K2SrZn2Se3S in P-1 | r2SCAN | enthalpy of formation -1.40 eV atom⁻¹
GeSnO2Br2 in P4mm | rev-vdW-DF2 | enthalpy of formation -1.08 eV atom⁻¹
Mg7ZnO8 in R-3m | MACE-MPA-0 (machine-learned potential) | enthalpy of formation -2.66 eV atom⁻¹
CdHf2Mo in P4/mmm | LAK | enthalpy of formation -0.09 eV atom⁻¹
Mn5B2 in C2/c | HSE06 (remark: doubtful) | enthalpy of formation 0.10 eV atom⁻¹
Y2ScInN in P4/mmm | HSE06 (remark: doubtful: it includes the strain energy of another functional's geometry) | enthalpy of formation -1.17 eV atom⁻¹
Ca2PdZn2 in Immm | MS-B86bl (remark: doubtful: it includes the strain energy of another functional's geometry) | enthalpy of formation -0.42 eV atom⁻¹
MoW3Se7Te in P3m1 | r2SCAN+D3(BJ) | enthalpy of formation -0.58 eV atom⁻¹
Ca2Bi2S7 in Imma | PBEsol | enthalpy of formation -0.73 eV atom⁻¹
FeIr4Mg3 in P4/mmm | r2SCAN | enthalpy of formation -0.29 eV atom⁻¹
CdGa2O4 in P-42m | TM | enthalpy of formation -1.59 eV atom⁻¹; vs experiment: CdGa2O4 (Fd-3m): formation enthalpy -1355 kJ/mol, or -2.0064 eV/atom (298 K)
ScP in P63/mmc | HSE06 | enthalpy of formation -1.58 eV atom⁻¹; vs experiment: ScP (Fm-3m): formation enthalpy -343 kJ/mol, or -1.78 eV/atom (298 K, Knudsen effusion at 1767-2209 K)